* Sr5Mg [P4/mmm]: r²SCAN volume per atom 50.2 Å³ per atom
* AuRhO₂ [P6₃/mmc]: DFT-LDA volume per atom 12.3 Å³ per atom
* TbY₂Si₆ [R3̄m]: GGA-PBEsol (remark: not the ground state) volume per atom 18.4 Å³ per atom
* AgCuIn2Te4 [I-4]: PBEsol+D3 volume per atom 30.1 Å³ per atom
* Sr₂PtZn₃ [R3̄m]: r²SCAN volume per atom 21.1 Å³ per atom
* BeZn₃Se₄ [P4̄m2]: r²SCAN+D3(BJ) volume per atom 20.9 Å³ per atom
* B3P2Sb [P3m1], +0.5% biaxial strain in the (0001) plane: GGA-PBEsol volume per atom 13.7 Å³ per atom
* BaMgAl₃ [F222]: r²SCAN volume per atom 25.2 Å³ per atom
* PtNi3Ge2 [P4mm]: HSE volume per atom 12.8 Å³ per atom
* Nb₈Ni₃Ru [C2/m], -3% biaxial strain parallel to (001): r²SCAN volume per atom 15.3 Å³ per atom
* Zr3S3Se2Te [P3m1]: rVV10 volume per atom 25.3 Å³ per atom
* Si₅GeSn₄ [I4̄m2], pressure: 8 GPa: SCAN volume per atom 23.7 Å³ per atom
* CsAcF₄ [P4/mmm], +3% [001] uniaxial strain: rSCAN volume per atom 21.3 Å³ per atom
* Al₅InAs₆ [P3̄1m], -1% [11̄00] uniaxial strain: r²SCAN volume per atom 18.9 Å³ per atom
* γ''-NbNi₃ [I4/mmm]: DFT-LDA volume per atom 11.7 Å³ per atom [experiment: volume = 12.14 Å³/atom (diffraction)]
* Na₂PtS₂ [Cmc2₁]: GGA-PBEsol volume per atom 19.9 Å³ per atom
* TiMo₂Pt [F4̄3m]: r²SCAN volume per atom 15.5 Å³ per atom
* Pt2Cd [P-3m1]: r²SCAN volume per atom 16.3 Å³ per atom
* TaNi [P4/nmm]: r²SCAN volume per atom 14.3 Å³ per atom
* ScGaAlN₃ [I4mm], +4.5% biaxial strain parallel to (110): GGA-PBEsol volume per atom 10.3 Å³ per atom
* GaSF [P3m1]: PET-MAD-S 1.6+D3(BJ) (machine-learned potential) volume per atom 19.1 Å³ per atom
* Ti₂W₂CN [Imm2]: MACE-MPA-0 (machine-learned potential) (remark: doubtful: it relaxed to a cell whose proportions differ from the given one's by over 8%) volume per atom 12.6 Å³ per atom
* LaPtSb [P3m1]: BEEF-vdW volume per atom 26.0 Å³ per atom
* BaCaZnBiAs [Cmc2₁]: MACE-MPA-0+D3(BJ) (machine-learned potential) volume per atom 29.1 Å³ per atom
* SiGe₃S₄Se₄ [Imm2]: HSE06+D3(BJ) volume per atom 24.3 Å³ per atom
* Hf₂AlC MAX phase: TM volume per atom 16.3 Å³ per atom
* Nb₂Ru [P3̄m1]: r²SCAN+rVV10 volume per atom 16.2 Å³ per atom
* MgHg2Zn3Se6 [P3m1]: HSE volume per atom 25.7 Å³ per atom
* MgSnSe₂ [R3̄m]: GGA-PBEsol volume per atom 23.6 Å³ per atom
* Al3BN2As2 [P3m1]: r²SCAN+SOC volume per atom 14.0 Å³ per atom
* Mg₃ZnSi₂O₈ [P3̄m1]: GGA-PBEsol volume per atom 10.5 Å³ per atom
* Ag₂TlGaSSe₃ [P1]: GGA-PBEsol volume per atom 25.4 Å³ per atom